formula  symmetry  theory  remark  result  measured
Am1 Na1 O8 W2  I-4  HSE06 hybrid DFT  -  calculated Eg (direct) 3.59 eV  -
double perovskite Ba2TmRuO6  -  HSE06 hybrid DFT  4f levels left out  calculated Eg (direct) 2.34 eV  -
Ce1 Cl6 Cs1 Tl1  P-31c  HSE06 hybrid DFT  -  calculated Eg (direct) 2.63 eV; calculated band gap in the presence of spin-orbit coupling 2.49 eV; calculated SOC-corrected minimum direct gap 2.49 eV  -
C15H18ClF2NO  C2  HSE06 hybrid DFT  -  calculated Eg (direct) 5.08 eV; calculated band gap in the presence of spin-orbit coupling 5.03 eV  -
Ac1 Ge1 O5 Sc1  C2/c  HSE06 hybrid DFT  -  calculated Eg (direct) 5.34 eV; calculated band gap in the presence of spin-orbit coupling 5.33 eV; calculated SOC-corrected minimum direct gap 5.33 eV  -
Br3 I1 Np1  Pmma  r2SCAN+rVV10  -  calculated Eg (direct) 1.01 eV  -
C7H7Br2N  P21/c  HSE06 hybrid DFT  -  calculated Eg (direct) 4.44 eV; calculated band gap in the presence of spin-orbit coupling 4.39 eV  -
Ba7At2Cl12  P-6  r2SCAN+rVV10  -  calculated Eg (direct) 4.36 eV; calculated band gap in the presence of spin-orbit coupling 3.68 eV; calculated SOC-corrected minimum direct gap 3.68 eV  -
RbPaBr5  C2/c  r2SCAN+rVV10  -  calculated Eg (direct) 1.08 eV; calculated band gap in the presence of spin-orbit coupling 0.88 eV  -
Ta2O5  Cmcm  GW (G0W0@r2SCAN)  -  calculated Eg (direct) 5.37 eV; quasiparticle residue at the top of the valence band 0.76; quasiparticle residue at the bottom of the conduction band 0.81; calculated band gap in the presence of spin-orbit coupling 5.22 eV; calculated SOC-corrected minimum direct gap 5.35 eV  Ta2O5 (Amm2): band gap = 4.0 eV (powder, diffuse reflectance); Ta2O5 (phase not stated): band gap = 3.9 eV
Cl8 H2 Pb1 Sn1  C2/m  HSE06 hybrid DFT  -  calculated Eg (direct) 4.08 eV; calculated band gap in the presence of spin-orbit coupling 3.92 eV; calculated SOC-corrected minimum direct gap 4.04 eV  -
periclase (magnesia)  -  HSE06 hybrid DFT  -  calculated Eg (direct) 6.54 eV; calculated band gap in the presence of spin-orbit coupling 6.53 eV  band gap = 7.8 eV (magnesia), band gap = 7.8 eV
CsRbAl2As2O7  Imm2  HSE06 hybrid DFT  -  calculated Eg (direct) 5.05 eV; calculated band gap in the presence of spin-orbit coupling 4.92 eV  -
As2 Ba1 Mg2  Pnma  HSE06 hybrid DFT  -  calculated Eg (direct) 1.70 eV; calculated band gap in the presence of spin-orbit coupling 1.64 eV  -
Ge3 Se4 Sn1  Pm  HSE06 hybrid DFT  -  calculated Eg (direct) 1.41 eV; calculated band gap in the presence of spin-orbit coupling 1.14 eV; calculated SOC-corrected minimum direct gap 1.37 eV  -
Ce2CmO6  P-3m1  HSE06 hybrid DFT  -  calculated Eg (direct) 0.57 eV  -
Cr1 F6 Si1  P-1  HSE06 hybrid DFT  -  calculated Eg (direct) 4.19 eV  -
Ca1 Nb1 O7 Si2  C2  HSE06 hybrid DFT  -  calculated Eg (direct) 2.32 eV  -
Ca1 La2 Te4  Cmcm  r2SCAN+rVV10  -  calculated Eg (direct) 1.22 eV; calculated band gap in the presence of spin-orbit coupling 0.87 eV  -
Cs4 O3 Zn1  P2_1/c  HSE06 hybrid DFT  -  calculated Eg (direct) 3.36 eV; calculated band gap in the presence of spin-orbit coupling 3.24 eV  -
As2 Ba1 O8 Zn2  P2_1/c  HSE06 hybrid DFT  -  calculated Eg (direct) 5.20 eV; calculated band gap in the presence of spin-orbit coupling 5.20 eV  -
Cm(HF)(BF4)2F  P21/m  HSE06 hybrid DFT  -  calculated Eg (direct) 7.92 eV; calculated band gap in the presence of spin-orbit coupling 6.88 eV  -
Al3 F12 Rb1 Tl2  R-3m  HSE06 hybrid DFT  -  calculated Eg (direct) 6.86 eV; calculated band gap in the presence of spin-orbit coupling 6.53 eV; calculated SOC-corrected minimum direct gap 6.58 eV  -
Ag1 Bi1 Co1 F6  P-31c  HSE06 hybrid DFT  -  calculated Eg (direct) 4.31 eV; calculated band gap in the presence of spin-orbit coupling 3.62 eV  -